Calculated properties

HSE06 hybrid DFT predicts that Sr3PbSe3S [Pm-3m] has an energy of formation of -1.86 eV per atom. r2SCAN, an upper bound predicts that antimony trifluoride [Ama2, #40] has a depth of the polar well of 51.1 meV per atom and a barrier to reversing the polarisation of 51.1 meV per atom. Boltzmann equation in r2SCAN+rVV10 predicts that K₄TeS₂ [R3̄m, #166] (temperature: 300) has a mean lattice thermal conductivity at 300 K by the Boltzmann equation in r2SCAN of 1.20 W/(m K). r2SCAN+rVV10 predicts that PbICl [R-3m] has a lowest optical vibration at Γ of 29 cm⁻¹, a highest vibration at Γ, with the longitudinal shift of 183 cm⁻¹ and a least principal static permittivity of 7.37. r2SCAN with independent particles and HSE06's gap, at 589 nm predicts that tetragonal potassium cadmium fluoride (gap: HSE06, wavelength: 589, thickness: 500) has a refractive index at 589 nm, if that lies below the direct gap of 1.49 and a birefringence at 589 nm, if that lies below the direct gap of 0.004. r2SCAN meta-GGA gives FeRh₃ intermetallic [P6₃/mmc, #194] a largest atomic moment of 3.36 μB, a magnetisation of 0.00 T, a size of the spin polarisation at Fermi level of 0.0 % and a lead of parallel spins over the best other order of -74 meV per magnetic atom. r2SCAN meta-GGA gives the neodymium lead carbide Nd₂PbC [P6₃/mmc, #194] an energy of formation of -0.46 eV per atom. r2SCAN meta-GGA gives the thorium iron boride ThFe₂B₆ [Immm, #71] an energy of formation of -0.44 eV per atom. r2SCAN meta-GGA gives NbSiB [Cmcm, #63] a phonon-limited resistivity at 300 K along the best direction in r2SCAN of 7.05 μΩ cm, a ratio of the highest to the lowest resistivity by direction in r2SCAN of 2.01, a phonon-limited resistivity at 77 K by Ziman's formula of 0.56 μΩ cm, a rise of the phonon-limited resistivity with temperature at 300 K in r2SCAN of 0.466 % per K, a Drude lifetime of the electrons at 300 K in r2SCAN of 35.1 fs and a plasma energy in r2SCAN of 3.82 eV. r2SCAN with independent particles and HSE06's gap gives the potassium palladium selenide K₂PdSe₂ [Immm, #71] a limiting solar efficiency of a film 50 nm thick of 5.4 %. evGW0 gives M'-YTaO4 [P2/c] a calculated band gap of 6.58 eV. As measured, YTaO4 (P2/c) has an optical gap of 5.1 eV (at an unstated temperature, from absorption and luminescence, on a powder). r2SCAN meta-GGA predicts that boron oxide [P3₂, #145] has an electronic permittivity of 2.22.